| formula | symmetry | method | volume [Å³/atom] | lab value |
|---|---|---|---|---|
| Ba4Au3Ge20 | Pm-3n | revPBE | 25.0 | volume 23.32 Å³/atom (diffraction) |